Simulation summary

AlB2-type VB<sub>2</sub> [P6/mmm] by r2SCAN -> ΔH<sub>f</sub> -0.77 eV atom⁻¹ [measured: formation enthalpy = -48.7 kcal/mol, or -0.704 eV/atom (298 K)]
baddeleyite (ZrO<sub>2</sub>) by MS2 -> ΔH<sub>f</sub> -3.56 eV atom⁻¹ [measured: formation enthalpy = -1097.5 kJ/mol (baddeleyite, 298 K)]
alpha-AgGaO2 [R-3m] by PBE+D3 -> ΔH<sub>f</sub> -1.26 eV atom⁻¹
InSb<sub>2</sub>S<sub>4</sub>Cl [C2/m] by MS2 -> ΔH<sub>f</sub> -0.51 eV atom⁻¹
Ce<sub>3</sub>Al [P6<sub>3</sub>/mmc] by PBEsol -> ΔH<sub>f</sub> -0.12 eV atom⁻¹ [measured: formation enthalpy = -110 kJ/mol (give or take 0.02, at 300 K, by direct isoperibol calorimetry)]
zinc-blende AlAs [F-43m] by r2SCAN+D3 -> ΔH<sub>f</sub> -0.60 eV atom⁻¹ [measured: formation enthalpy = -116.3 kJ/mol (cubic, 298 K)]
Ba<sub>2</sub>TiGe<sub>2</sub>O<sub>8</sub> [Cmm2] by PBE+D3 -> ΔH<sub>f</sub> -2.52 eV atom⁻¹
Mg<sub>7</sub>Si<sub>4</sub>O<sub>14</sub>(OH)<sub>2</sub> [C2] by r2SCAN+D4 -> ΔH<sub>f</sub> -2.89 eV atom⁻¹
marcasite-type FeSe<sub>2</sub> by AM05 -> ΔH<sub>f</sub> -0.42 eV atom⁻¹ [measured: formation enthalpy = -108.7 kJ/mol (298 K)]
C15 GdFe<sub>2</sub> by MACE-MPA-0 (a learned potential that was trained on PBE), at its own relaxed structure and not DFT's -> ΔH<sub>f</sub> -0.02 eV atom⁻¹ [measured: formation enthalpy = -35 kJ/mol (at 298 K, by solution calorimetry)]
FeSi-type RuGe by BEEF-vdW, with its ensemble's spread -> ΔH<sub>f</sub> -0.24 eV atom⁻¹
AlB2-type LuB<sub>2</sub> [P6/mmm] by PBE0 -> ΔH<sub>f</sub> -0.70 eV atom⁻¹
AlI<sub>3</sub> [P2<sub>1</sub>/c] by PET-OMat (a learned potential that was trained on PBE), at its own relaxed structure and not DFT's -> ΔH<sub>f</sub> -0.67 eV atom⁻¹ [measured: formation enthalpy = -75 kcal/mol, or -0.813 eV/atom (298 K)]
cubic NaClO<sub>3</sub> by optB86b-vdW -> ΔH<sub>f</sub> -0.79 eV atom⁻¹ [measured: formation enthalpy = -365.8 kJ/mol (cubic)]
Na<sub>2</sub>O<sub>2</sub> [P-62m] by PBE+D3 -> ΔH<sub>f</sub> -1.16 eV atom⁻¹ [measured: formation enthalpy = -504.6 kJ/mol (298 K)]
pyrite-type MnS<sub>2</sub> by LAK -> ΔH<sub>f</sub> -0.78 eV atom⁻¹ [measured: formation enthalpy = -223.8 kJ/mol (hauerite, 298 K)]
D022 VPt<sub>3</sub> by rVV10 -> ΔH<sub>f</sub> -0.42 eV atom⁻¹ [measured: formation enthalpy = -110 kJ/mol (direct synthesis calorimetry at 1473 K)]
zinc-blende GaP [F-43m] by PET-OMATPES (a learned potential that was trained on r2SCAN), at its own relaxed structure and not DFT's -> ΔH<sub>f</sub> -0.52 eV atom⁻¹ [measured: formation enthalpy = -102 kJ/mol (cubic)]
WTe<sub>2</sub> [Pmn2<sub>1</sub>] by LAK -> ΔH<sub>f</sub> -0.03 eV atom⁻¹ [measured: formation enthalpy = -38 kJ/mol (single crystal, 298.15 K, fluorine combustion calorimetry)]
Heusler Pd<sub>2</sub>MnSn by r2SCAN -> ΔH<sub>f</sub> -0.52 eV atom⁻¹
BaLa<sub>2</sub>In<sub>2</sub>Se<sub>7</sub> [Pbam] by LAK -> ΔH<sub>f</sub> -1.66 eV atom⁻¹
CsCl-type TiNi by optB86b-vdW -> ΔH<sub>f</sub> -0.37 eV atom⁻¹ [measured: formation enthalpy = -15.9 kcal/mol (CsCl type, 298 K)]
Cs<sub>2</sub>W<sub>3</sub>O<sub>9</sub>(TeO<sub>3</sub>) [P6<sub>3</sub>] by optB88-vdW -> ΔH<sub>f</sub> -2.26 eV atom⁻¹
diaspore (AlO(OH)) by PBE -> ΔH<sub>f</sub> -2.27 eV atom⁻¹ [measured: formation enthalpy = -2000 kJ/mol for Al2O3(H2O) (diaspore, 298 K)]
monoclinic NaSbS<sub>2</sub> [C2/c] by HSE06 -> ΔH<sub>f</sub> -0.73 eV atom⁻¹
SnF4 [I4/mmm] by optB86b-vdW -> ΔH<sub>f</sub> -2.47 eV atom⁻¹ [measured: formation enthalpy = -1171 kJ/mol]
Ga<sub>4</sub>SnSe<sub>7</sub> [Pc] by B3LYP -> ΔH<sub>f</sub> -0.69 eV atom⁻¹
marcasite-type RuAs2 [Pnnm] by vdW-DF-cx -> ΔH<sub>f</sub> -0.40 eV atom⁻¹
CsGdZnTe3 [Cmcm] by r2SCAN -> ΔH<sub>f</sub> -1.30 eV atom⁻¹
Pb3O4 [P42/mbc] by r2SCAN -> ΔH<sub>f</sub> -1.16 eV atom⁻¹ [measured: formation enthalpy = -718.4 kJ/mol (298.15 K)]
alpha-Ta<sub>2</sub>C by PBE0 -> ΔH<sub>f</sub> -0.79 eV atom⁻¹ [measured: formation enthalpy = -203 kJ/mol (298 K)]
Cs<sub>3</sub>Sb<sub>2</sub>Br<sub>9</sub> [P-3m1] by LAK -> ΔH<sub>f</sub> -1.33 eV atom⁻¹